* InAsSb (Sb content 6.25%)/GaAsSb (Sb content 87.5%), pseudomorphic on InAs(001): HSE06 + spin-orbit coupling conduction band offset of GaAs0.125Sb0.875 with respect to InAs0.9375Sb0.0625 0.729 eV, valence band offset of InAs0.9375Sb0.0625 with respect to GaAs0.125Sb0.875 -0.454 eV, calculated bandgap of InAs0.9375Sb0.0625 0.212 eV, calculated bandgap of GaAs0.125Sb0.875 0.487 eV
* ScPd3(111) on an aluminum nitride (11-20) substrate: r2SCAN+rVV10 minimum interfacial distance 2.16 Å, dipole-induced potential shift at the interface 0.323 eV
* Fm-3m CdF2(111) on I41/amd ScPO4(100): r2SCAN+rVV10 with HSE06 band edges valence band offset of CdF2 with respect to ScPO4 -0.746 eV, conduction band offset of CdF2 with respect to ScPO4 -2.23 eV
* copper indium sulfide (101) covered by silica(110) (I-42d): r2SCAN+rVV10 with HSE06 band edges valence band offset of SiO2 with respect to CuInS2 -3.72 eV, conduction band offset of SiO2 with respect to CuInS2 2.91 eV
* thallium/a-Al2O3 interface: r²SCAN (remark: a learned potential made the glass; this method failed a lab check: effective work function on HfO₂) metal gate effective work function 3.78 eV
* w-boron nitride (space group P63mc): r2SCAN+rVV10 average volume per atom 5.9 Å³ per atom [experiment: BN (F-43m): volume = 5.91 Å³/atom (diffraction)]
* L12 LuAl3, partner: Mg(0001): r²SCAN r2SCAN work of adhesion to Mg(0001) 1.65 J/m²
* lithium selenide (110) covered by lithium iodide (110), coincidence cell 2: r2SCAN+rVV10 with HSE06 band edges valence band offset of LiI with respect to Li2Se -0.340 eV, conduction band offset of LiI with respect to Li2Se 0.947 eV
* YNi2(100) on a lithium chloride (100) substrate: r2SCAN+rVV10 minimum interfacial distance 2.76 Å, dipole-induced potential shift at the interface 0.819 eV
* potassium fluoride (100) on a copper gallium sulfide (101) substrate: r2SCAN+rVV10 ideal work of separation (W_sep) 0.350 J/m², minimum interfacial distance 1.87 Å, dipole-induced potential shift at the interface -1.58 eV
* Mg2NiO4 (space group P4122): r²SCAN calculated VBM–CBM gap 1.76 eV
* YBe2C4 (space group Cmcm): PBEsol compression modulus 122 GPa
* P4/nmm BiOI(001) on P4/nmm LaOBr(001): r2SCAN+rVV10 with HSE06 band edges valence band offset of BiOI with respect to LaOBr 0.475 eV, conduction band offset of BiOI with respect to LaOBr -2.54 eV
* yttrium phosphate (110) covered by α-W(110): r2SCAN+rVV10 with HSE06 band edges (remark: this method failed a lab check: a barrier's change between two metals on one substrate) Schottky barrier to the conduction band 2.75 eV, Schottky barrier to the valence band 5.12 eV
* SrIn2P2(0001) on a tin(IV) fluoride (001) substrate: r2SCAN+rVV10 ideal work of separation (W_sep) 0.702 J/m², minimum interfacial distance 2.09 Å, dipole-induced potential shift at the interface -2.62 eV
* Hf6BSb2 (space group P-62m): r²SCAN −ΔE for reaction with Mg(s) 0.00 eV per Mg atom, weight gain in the first step of magnesium uptake 0.0 %
* In3Zr4SnTe4 (space group P-4m2): r²SCAN magnetic moment per atom 0.00 μ_B/atom
* magnesium sulfide (100) on a ferroelectric orthorhombic zirconia(100) substrate: r2SCAN+rVV10 ideal work of separation (W_sep) 1.65 J/m², minimum interfacial distance 1.96 Å, dipole-induced potential shift at the interface -0.714 eV
* bismuth oxyselenide (103) covered by sodium chloride (110): r2SCAN+rVV10 with HSE06 band edges valence band offset of NaCl with respect to Bi2O2Se -2.82 eV, conduction band offset of NaCl with respect to Bi2O2Se 2.92 eV
* mullite-type Bi2Ga4O9: r²SCAN shear modulus of elasticity 57 GPa, Young's modulus 145 GPa
* copper(100) on a CaSnF6(11-20) substrate: r2SCAN+rVV10 minimum interfacial distance 2.08 Å, dipole-induced potential shift at the interface 0.809 eV
* lead titanate/calcium hafnate, pseudomorphic on LaAl0.25Sc0.75O3(001): a dielectric-dependent hybrid + spin-orbit coupling (remark: this method failed a lab check: barrier for electrons) conduction band offset of CaHfO3 with respect to PbTiO3 2.85 eV
* Sr4PbTi3O12 (space group P21): PBEsol shear modulus of elasticity 75 GPa, Young's modulus 191 GPa
* α-W(111) on an antimony(0001) substrate: r2SCAN+rVV10 ideal work of separation (W_sep) 2.76 J/m², minimum interfacial distance 2.75 Å, contact potential 0.0508 eV
* bismuth trifluoride (101) on a germanium(111) substrate: r2SCAN+rVV10 ideal work of separation (W_sep) 0.839 J/m², minimum interfacial distance 1.90 Å, dipole-induced potential shift at the interface -0.303 eV
* silver(III) oxide (010) on a barium stannate (110) substrate: r2SCAN+rVV10 ideal work of separation (W_sep) 1.62 J/m², minimum interfacial distance 1.98 Å, dipole-induced potential shift at the interface 0.360 eV
* Sr2Al2SiO7 (space group P-421m): r²SCAN shear modulus of elasticity 57 GPa, Young's modulus 146 GPa
* Hf4Os3Zn (space group P4/mmm): r²SCAN energy relative to competing phases 2 meV/atom, DOS at EF 0.16 per eV per atom
* ZrSSe on Mo0.5W0.5Te2: r2SCAN+rVV10 (remark: unreliable, as it has next to no gap) interlayer binding energy 15.8 meV/Å², interlayer distance d 3.66 Å, interface dipole (ID) 0.231 eV
* β-(Al0.25Ga0.75)2O3/β-Al1.5In0.25Ga0.25O3, pseudomorphic on β-Al1.5Ga0.5O3(−201): a dielectric-dependent hybrid + spin-orbit coupling conduction band offset of β-Al1.5In0.25Ga0.25O3 with respect to β-(Al0.25Ga0.75)2O3 0.609 eV, calculated bandgap of β-(Al0.25Ga0.75)2O3 5.75 eV, calculated bandgap of β-Al1.5In0.25Ga0.25O3 6.41 eV
* palladium monogermanide (111) on a zirconium nitride (100) substrate: r2SCAN+rVV10 ideal work of separation (W_sep) 2.03 J/m², minimum interfacial distance 2.16 Å, contact potential 2.44 eV
* trigonal praseodymium(III) oxide (0001) covered by calcium fluoride (111), coincidence cell 3: r2SCAN+rVV10 with HSE06 band edges (remark: 4f levels left out) valence band offset of CaF2 with respect to Pr2O3 -3.66 eV, conduction band offset of CaF2 with respect to Pr2O3 0.641 eV